First-principles data

Formula; Space group; System; Theory; Remark; Result; expt.
ZnTeMoO6; -; sheet; r2SCAN meta-GGA; -; "mean distance to the nearest neighbour 1.851 Å; height between the outermost atoms 7.613 Å; lattice constant a 5.138 Å; mean distance from the Zn site to its 4 nearest neighbours 2.076 Å"; -
PtRuMn6O2; P4/mmm; -; GGA-PBE; -; "density of states within about 0.2 eV of the Fermi level 0.716 states/eV per atom; spin polarisation near the Fermi level 22.45 %; largest spin moment on one atom 3.522 μB"; -
zinc-blende CdS; F-43m; -; GGA-PBEsol; -; volume 24.6 Å³ per atom; volume 24.81 Å³/atom (diffraction)
MnSe; R-3m; +0.75% biaxial strain in the (0001) plane; GGA-PBEsol; -; volume 18.7 Å³ per atom; unstrained MnSe (P63mc): volume 24.70 Å³/atom (diffraction)
InS; I4/mcm; ε_[110] = -0.75%, uniaxial; DFT-LDA; -; volume 23.1 Å³ per atom; unstrained InS (Pnnm): volume 23.29 Å³/atom (diffraction)
ZnMgO2; P4/mmm; -; GGA-PBE; -; theoretical smallest direct gap 2.581 eV; ZnMgO2 (alloy, P63mc): band gap 4.5 eV (film)
AlPt3; Pm-3m; -; r2SCAN meta-GGA; -; "density of states within about 0.2 eV of the Fermi level 0.653 states/eV per atom; mean Fermi velocity 3.988 10⁵ m/s"; -
SrLaInO4; I4mm; -; r2SCAN meta-GGA; -; volume 15.3 Å³ per atom; -
GeSi11; P-4m2; biaxially strained by +2.4% in the (001) plane; revPBE; -; "energy relative to the unstrained cell 11.62 meV/atom; mean in-plane stress, positive in tension 3.587 GPa"; -
Al2Ru; I4/mmm; ε_[100] = -1%, uniaxial; GGA-PBEsol; -; lowest optical phonon at the zone centre (negative if imaginary) 253.3 cm⁻¹; -
Ga3As2Sb; I-4m2; -; DFT-LDA; -; formation energy -0.24 eV per atom; -
SnSi3C2Ge2; Amm2; -; GGA-PBEsol; -; "lattice constant a 3.786 Å; lattice constant b 6.394 Å; lattice constant c 10.75 Å; density 4.749 g/cm³; mean distance to the nearest neighbour 2.070 Å"; -
RuAsP; Pmn2_1; ε_[001] = -1.5%, uniaxial; PET-MAD-S 1.6+D3(BJ) (machine-learned potential); without LO-TO splitting; highest zone-center phonon frequency 448 cm⁻¹; -
Hf2ZrPb3O9; Pm; -; GGA-PBE; -; mean distance from the Hf site to its 5 nearest neighbours 2.077 Å; -
CoRu; P3m1; -; GGA-PBEsol; -; "lattice constant a 2.616 Å; lattice constant c 20.21 Å; density 11.09 g/cm³; mean distance to the nearest neighbour 2.494 Å; shortest distance from Ru to another atom 2.515 Å"; -
MoZrNa2O6; R3; -; LAK; doubtful; mean electron effective mass 0.91 electron masses; -